DFT results

monoclinic RhPt$_3$Bi$_8$ (space group No. 10), elements: Pt and Rh / r2SCAN+rVV10 / minimum Pt/Rh site-exchange energy -0.05 eV
orthorhombic Al$_2$GeSe (space group No. 33) / r2SCAN / total magnetic moment per atom 0.0 Bohr magnetons per atom
orthorhombic Pt$_7$Cu$_5$ (space group No. 25) / r2SCAN+rVV10 / bulk modulus K 233 GPa
MgScCrS4 (space group Imma) / r2SCAN / largest atomic magnetic moment 2.79 μB / μ_0M_s 0.00 T / E(lowest non-FM order) − E(FM) -5 meV per magnetic atom
orthorhombic Y$_2$SbSe (space group No. 59) / r2SCAN / enthalpy of formation -1.7 eV/atom
Hf2Nb2C3 (space group C2/m) / Eliashberg theory (on r2SCAN's linear response, with PBEsol's spin-orbit correction) / linear specific heat coefficient γ$_{el}$ (r2SCAN, incl. any SOC correction) 6.44 mJ/(mol K²) / superconducting transition temperature from anisotropic Eliashberg theory in r2SCAN, including any correction for spin-orbit coupling 0.0 K / electron-phonon interaction constant λ 0.30 / isotropic Eliashberg T$_c$ (r2SCAN, SOC-corrected where applicable) 0.0 K / λ × mean-squared phonon energy from r2SCAN (SOC correction included, if any) 610 meV² / ω$_{log}$ 29.9 meV
L21 MgNi$_2$Sb / r2SCAN+rVV10 / enthalpy of formation -0.2 eV/atom
CuCr2O4 (space group I41/amd), temperature: 300, mass of: Cu, mass: 8.0 / Boltzmann equation in r2SCAN+U, with Cu's mass set to 8 (remark: without scattering by spins) / b-axis κ$_L$ at 300 K (r2SCAN+U, phonon BTE, one element's mass altered) 16.73 W m⁻¹ K⁻¹ / κ$_L$ along c at 300 K (r2SCAN+U BTE, modified mass for one element) 14.16 W m⁻¹ K⁻¹
tetragonal GaGe$_2$As (space group No. 122) / r2SCAN+rVV10 / total magnetic moment per atom 0.0 Bohr magnetons per atom
BaGe2O5 (space group Cmce) / r2SCANh / ε$_∞$ 3.62 / frequency of the softest optical mode at the Brillouin-zone center 46 1/cm / frequency of the highest optical mode at the Γ point (LO–TO splitting included) 912 1/cm
chalcopyrite MgSiAs$_2$ / a thermal average over PBEsol's bands (fitted to HSE06's) / m*$_{cond}$ (electrons, HSE06 bands) 0.354 m0
monoclinic BaTi$_2$O$_5$ (space group No. 5) / DD-r2SCANH with spin-orbit coupling / theoretical band-gap energy 4.3 eV; vs observed: band gap 3.4 eV (single crystal, optical absorption edge)
orthorhombic NiSO$_4$(112) surface (space group No. 63) / r2SCAN+U / specific surface energy 0.7 J m⁻²
ScVO2(TeO3)2 (space group P21/c) / AMSET without the carriers' screening of phonons (r2SCAN's bands fitted to HSE06's, with spin-orbit coupling) / μ$_n$ at 900 K from AMSET 0.0 cm²/(V s) / AMSET-calculated power factor (PF) at 900 K, maximised over electron concentration 0.1 μW/(cm K²) / S (AMSET, n$_e$ = 10¹⁹ cm⁻³, T = 900 K) -577 μV K⁻¹ / peak n-type ZT at 900 K with an assumed lattice thermal conductivity 0.01 / AMSET electron mobility along the second-best axis at 900 K 0.0 cm²/(V s) / Fröhlich scattering rate for electrons in the pristine material at 900 K 1722.0 per ps
cubic Au$_2$S(221) surface (space group No. 224) / r2SCAN / specific surface energy 0.6 J m⁻²
Sr2P2S6 (space group P21/c) / HSE06, with r2SCAN's spin-orbit correction / theoretical photodiode band gap 4.27 eV
Mg(IO3)2 (space group P21) / Meep, on r2SCAN+U with the gap of HSE06 / wire-grid polarizer extinction ratio at 193 nm 31.0 dB / optical transmission through the wire-grid polarizer (WGP) at 193 nm 28 %
Y4As3 (space group R-3m), (0001) surface / r2SCAN / WF 3.9 eV
monoclinic Ag$_3$Ga(PO$_4$)$_2$ (space group No. 12) / r2SCAN / enthalpy of formation -1.7 eV/atom
monoclinic Na$_3$SbO$_4$ (space group No. 13) / r2SCAN / G 51 GPa / elastic modulus (E) 127 GPa
rhombohedral ZrNb$_3$C$_4$ (space group No. 166) / linear response in PBEsol / electron-phonon interaction constant λ 0.72
Sr2PtGa (space group R3m) / r2SCAN / total magnetic moment per atom 0.0 Bohr magnetons per atom
monoclinic KSbP$_2$Se$_6$ (space group No. 4) / r2SCAN / r2SCAN-calculated ε$_{inf}$ 6.74
Ti2GeO5 (space group Pmmn) / HSE06 / theoretical smallest valence-to-conduction band separation at the same k-point 3.70 eV / volumetric mass density 4.16 g/cm3 / decomposition energy (negative if stable) 223 meV/atom